Simulation summary

At the MACE-MPA-0 (machine-learned potential) level, MgCdZn₂O₄ in Pm shows a volume of 17 Å³ per atom.

According to MACE-MPA-0 (machine-learned potential), orthorhombic LaScO3 in Pnma (-2.4% biaxial strain in the (001) plane) has a volume of 13 Å³ per atom. In experiments on unstrained LaScO3 (Pnma), the volume is 13.31 Å³/atom (diffraction).

According to PET-MAD-S 1.6 (machine-learned potential), W₂MoN₃ in P-6m2 (+2% biaxial strain parallel to (0001)) has a volume of 10 Å³ per atom.

At the rev-vdW-DF2 level, Ge2BiGaTe5 in P3m1 (-4.5% biaxial strain in the (0001) plane) shows a volume of 27 Å³ per atom.

According to MACE-MPA-0 (machine-learned potential), PtPd₃SiGe₃ in Pm has a volume of 16 Å³ per atom.

At the MS2 level, SnPb₂Si₃Ge₆ in P31m (-2.4% biaxial strain parallel to (0001)) shows a volume of 25 Å³ per atom.

At the PBEsol level, InSc₃O₆ in Cm shows a volume of 12 Å³ per atom.

According to PBEsol, MnCoTe2 in Pmma (-2% biaxial strain in the (001) plane) has a volume of 17 Å³ per atom.

At the GFN1-xTB (tight binding) level, rock-salt PbSe in Fm-3m shows a volume of 26 Å³ per atom. When it is measured, the volume is 28.71 Å³/atom (diffraction).

At the MACE-MPA-0+D3(BJ) (machine-learned potential) level, Sc₂InAlO₆ in P-6m2 shows a volume of 12 Å³ per atom.

According to MACE-MPA-0 (machine-learned potential), stibiocolumbite (SbNbO₄) (+1% biaxial strain parallel to (001)) (remark: doubtful) has a volume of 15 Å³ per atom. When unstrained SbNbO4 (Pna21) is measured, the volume is 13.47 Å³/atom (diffraction).

According to PBEsol, Sn₂S₃Se in Imm2 (-0.75% biaxial strain parallel to (001)) has a volume of 24 Å³ per atom.

According to PBE, NaCa2LaTi4O12 in P-42m (-0.8% biaxial strain in the (100) plane) has a volume of 12 Å³ per atom.

According to SevenNet-l3i5 (machine-learned potential), MnP-type nickel monosilicide (-1.2% biaxial strain parallel to (001)) has a volume of 12 Å³ per atom. Experimentally, unstrained NiSi (Pnma) has a volume of 12.10 Å³/atom (diffraction).

According to PBEsol, In₃P₂As in P3m1 has a volume of 26 Å³ per atom.

At the PBE level, RuCoNiSi₆ in P3m1 ([11-20] axis strained uniaxially by +1%) shows a volume of 14 Å³ per atom.

According to PET-OMAD-S (machine-learned potential), Mg₂Cd₄ZnSe₇ in R3m ([0001] axis strained uniaxially by +2%) has a volume of 27 Å³ per atom.

At the PBE level, SrCaNCl in R3m (+1.2% biaxial strain in the (0001) plane) shows a volume of 22 Å³ per atom.

According to PET-OMat-S (machine-learned potential), ZrTiSi₂ in Pmn2₁ (+2.4% biaxial strain parallel to (001)) has a volume of 17 Å³ per atom.

At the PET-OMAD-S+D3(BJ) (machine-learned potential) level, K₂Li₂AsBr in R3m (at 1 gigapascals) shows a volume of 29 Å³ per atom.

According to PET-OMat-S (machine-learned potential), PbSi₂ in P3m1 has a volume of 27 Å³ per atom.

According to MACE-MPA-0 (machine-learned potential), CsCl-type LiAg has a volume of 16 Å³ per atom. Experimentally, LiAg (Pm-3m) has a volume of 15.90 Å³/atom (diffraction).

According to MACE-MPA-0 (machine-learned potential), Sn₃Ge₃Si₄ in Imm2 (-1.5% biaxial strain parallel to (001)) has a volume of 25 Å³ per atom.

At the PET-OMat-S (machine-learned potential) level, KTiSe2 in R3m (-3% biaxial strain in the (0001) plane) shows a volume of 24 Å³ per atom.

At the PBE level, Na2OsSe4 in P-62m shows a volume of 22 Å³ per atom.

At the LDA level, ZrSeTe in P3m1 shows a volume of 26 Å³ per atom.

According to PBEsol, L12-ordered AgAu₃ (+1.5% biaxial strain parallel to (001)) has a volume of 17 Å³ per atom.

According to GFN1-xTB (tight binding), Si₄CGe₃ in Pm has a volume of 20 Å³ per atom.

According to MACE-MPA-0 (machine-learned potential), LaScRu₂O₆ in R3 has a volume of 12 Å³ per atom.

At the MACE-MPA-0 (machine-learned potential) level, GaNbC2 in P63mc (+1.5% biaxial strain in the (11-20) plane) (remark: doubtful: it relaxed to a cell whose proportions differ from the given one's by over 8%) shows a volume of 13 Å³ per atom.

At the PBEsol level, ZnTe in F-43m (-0.5% biaxial strain in the (001) plane) shows a volume of 28 Å³ per atom. In experiments on unstrained ZnTe (F-43m), the volume is 28.22 Å³/atom (diffraction).

At the PBEsol level, FePtPd6 in P4/mmm shows a volume of 14 Å³ per atom.